DFT-PBEsol gives a (110) slab of HHoO (F4̄3m) (5.5 Å slab) a surface energy of 1.08 J/m2. DFT-PBEsol gives titanium cobalt germanide (TiCoGe₂) (P4/nmm) a density of states within about 0.2 eV of the Fermi level of 0.607 states/eV per atom, a shear modulus (Hill average) of 86.28 GPa, a Young's modulus (Hill average) of 215.1 GPa, an elastic constant C11 of 238.4 GPa, an elastic constant C12 of 114.2 GPa and an elastic constant C13 of 87.96 GPa. DFT-PBEsol gives the (111) surface of L12 TiIr3 (Pm-3m) (8.9 Å film) a density of states within about 0.2 eV of the Fermi level of 1.174 states/eV per atom. DFT-r2SCAN predicts that L12 Fe₃Ga (Pm3̄m) has a density of states within about 0.4 eV of the Fermi level of 0.459 states/eV per atom, a spin polarisation near the Fermi level of -45.49 % and a largest spin moment on one atom of 2.552 μB. When Fe3Ga (Fm-3m) is measured, the ordered moment is 1.7 μB (for Fe). DFT-PBEsol gives the Pt-Pd-Ni compound Pt₂PdNi₆ (P4₂/mnm) an elastic constant C13 of 192.9 GPa, an elastic constant C33 of 322.5 GPa, an elastic constant C44 of 130.4 GPa, a largest spin moment on one atom of 0.746 μB, a Poisson's ratio (Hill average) of 0.321 and a longitudinal speed of sound in a polycrystal of 5.275 km/s. DFT-PBEsol predicts that Ag substituting for Pt in Rh7Pt (Fm-3m) (1 in 4) has a density of states within about 0.4 eV of the Fermi level of 1.399 states/eV per atom. DFT-HSE06 gives Zn substituting for In (site 1 of 2) in Cu2HgIn2S5 (P1) (1 in 8) (remark: doubtful: it includes the strain energy of another functional's geometry) a substitution energy of 0.60 eV. r2SCAN+rVV10 predicts that Cr(Mn) in cesium lithium manganese telluride (CsLiMnTe₂) (I4̄m2) (on 1 of 5 sublattice sites) (remark: not the ground state) has a substitution energy of 1.11 eV. MACE-MPA-0 (machine-learned potential) gives niobium(V) oxide (Nb₂O₅) (C2/m) a shear modulus (Hill average) of 25.76 GPa, a Young's modulus (Hill average) of 68.39 GPa, a Poisson's ratio (Hill average) of 0.327, a longitudinal speed of sound in a polycrystal of 5.531 km/s, a transverse speed of sound in a polycrystal of 2.802 km/s and an elastic Debye temperature of 349.1 K. When Nb2O5 (P2/m) is measured, the shear modulus is 58.5 GPa (polycrystal, 295 K, sonic resonance), the Young's modulus is 154.5 GPa (polycrystal, 295 K, sonic resonance) and the Poisson's ratio is 0.32 (polycrystal, 295 K, sonic resonance). MACE-MPA-0 (machine-learned potential) predicts that stannic oxide (SnO₂) (Pnma) has a volume of 14.2 Å³/atom. As measured, SnO2 (P42/mnm) has a volume of 11.91 Å³/atom (diffraction). PET-OMat-S (machine-learned potential) gives a (001) slab of Mg-La-Al compound MgLa₃Al (Cmcm) (8.2 Å slab) a surface energy of 0.66 J/m2. DFT-PBEsol gives a (100) slab of indium gallium aluminum nitride (In₂Ga₂AlN₅) (C2) (11.1 Å slab) a theoretical band gap of 0.45 eV.